DFT results

HSE06 gives a neutral Sc-on-Cu antisite in ScCu4P2 [P42/mnm] (cell size N_atoms = 28) a density of states within about 0.4 eV of the Fermi level of 0.200 states/eV per atom. HSE06 gives a slab cut parallel to the (010) plane of NbW (≈11-Å-thick layer, film plane {100} in the underlying cubic frame, outermost W exchanged for Ta) a density of states within about 0.2 eV of the Fermi level of 0.925 states/eV per atom. mBEEF gives La2PdO2 (101) [I4/mmm] (11.3 Å thick film) (remark: doubtful: it includes the strain energy of another functional's geometry) a surface energy of 0.49 J/m². PET-OMAD-S (machine-learned potential) gives Mg6Rh2Pd [P-3m1] a formation energy of -0.39 eV per atom. HSE06 predicts that beta-Li3TaO4 has a computed widest gap near the Fermi level of 6.125 eV and a computed gap between filled and empty levels of 6.125 eV. In the lab, it shows a smallest direct gap of 4.85 eV (diffuse reflectance). SevenNet-l3i5 (machine-learned potential) predicts that Ca6NiSb2 [P-62m] has a bulk modulus of 32 GPa. HSE06 gives Be substituting for Mg in MgCd3SSe3 [Cm] (1 in 4) a computed widest gap near the Fermi level of 1.999 eV and a computed gap between filled and empty levels of 1.999 eV. r2SCAN predicts that Ir substituting for Ta in Ba2AlTaO6 [Fm-3m] (1 in 4) has a net spin moment of the cell of 2 μB. SevenNet-l3i5 (machine-learned potential) predicts that MoPt3Ni3 (0001) [P63/m] (6.4 Å thick film) has a surface energy of 1.82 J/m². r2SCAN gives Au3Cu2In (010) [Cmmm] (12.9 Å thick film) a computed band gap of 0.00 eV. PBEsol gives a Bi-for-Si substitution in sillimanite (Al2SiO5) (1/4 substitution) a computed widest gap near the Fermi level of 3.117 eV and a computed gap between filled and empty levels of 0.180 eV. When undoped Al2SiO5 (Pnma) is measured, the band gap is 9.1 eV (single crystal, XPS valence edge plus core-level electron energy loss onset). PBEsol+D3(BJ) gives a neutral Cu vacancy defect (site 2 of 3) in η2-AlCu (cell size N_atoms = 30) a density of states within about 0.4 eV of the Fermi level of 0.212 states/eV per atom. LDA gives Zr2Si [P-62m] a formation energy of -0.78 eV per atom. Measurements on Zr2Si (CuAl2 type, I4/mcm) find a formation enthalpy of -50 kcal/mol (298 K). PBEsol gives the (010) surface of ZrTaC2 [Pmmn] (9.1 Å film) a density of states within about 0.2 eV of the Fermi level of 0.198 states/eV per atom. r2SCAN gives Zn3Al (11-20) [R-3m] (5.6 Å thick film) a mean distance to the nearest neighbour of 2.557 Å, a distance between the film's outermost nuclei of 4.361 Å and a shortest distance between two atoms of 2.528 Å. PBEsol predicts that a (100) film of In8Al (about 10 Å thick, with Cd for the outermost In) has a density of states within about 0.2 eV of the Fermi level of 0.384 states/eV per atom. mBEEF predicts that MoBr4 [C2/m] has a computed gap between filled and empty levels of 0.000 eV. mBEEF predicts that Mg4La2PtCu (010) [Amm2] (6.5 Å thick film) (remark: doubtful: it includes the strain energy of another functional's geometry) has a surface energy of 0.94 J/m². optB88-vdW gives a substitutional Nb dopant in gray tin (Sn) (x_Nb = 6.25%) a density of states within about 0.4 eV of the Fermi level of 0.440 states/eV per atom. BEEF-vdW predicts that Ca2BiF (110) [P21/c] (10.6 Å thick film) has a computed band gap of 0.78 eV. PBEsol gives Cs2PbBr4 (100) [C2/m] (12.5 Å thick film) an ionization potential of 5.35 eV. HSE06 predicts that a neutral N vacancy (site 1 of 3) in Hf6CN5 [P2/m] (24-atom cell, from the pure elements) (remark: doubtful: it includes the strain energy of another functional's geometry) has a formation energy of 3.42 eV. PET-OMAD-S (machine-learned potential) gives Ti3W4 [R-3m] a shear modulus (Hill average) of 48.40 GPa, a Young's modulus (Hill average) of 134.2 GPa, an elastic constant C11 of 267.9 GPa, an elastic constant C12 of 167.5 GPa, an elastic constant C13 of 158.7 GPa and an elastic constant C33 of 265.0 GPa. HSE06 predicts that a Ta-for-Sn substitution in wurtzite-stannite Cu2ZnSnS4 (1/4 substitution) has a computed widest gap near the Fermi level of 0.899 eV, a computed gap between filled and empty levels of 0.525 eV, a net spin moment of the cell of 1 μB and a largest spin moment on one atom of 0.562 μB.